Computed values

Compound, Space group, System, Theory, Remark, Result, expt.
monoclinic ordered Zr0.5Ti0.5Se2, P2/m, -, PBE+D3(BJ), -, volume 22 A^3/atom, volume = 23.13 Å³/atom (diffraction)
Au3In2Sb, C2/m, "(010) surface, 5.2 Å film", DFT-PBEsol, -, E_surf 0.4 J m-2, -
Cs2SnICl5, I4mm, -, PET-OMat-S (machine-learned potential), doubtful: the cell and its end members may not have kept one structure, excess enthalpy over a mechanical mixture of Fm-3m Cs2SnI6 and Fm-3m Cs2SnCl6 11.13 meV atom⁻¹, -
CdSe, -, "(10-10) film, about 8 Å thick", DFT-HSE06, -, calculated bandgap 2.2 eV, -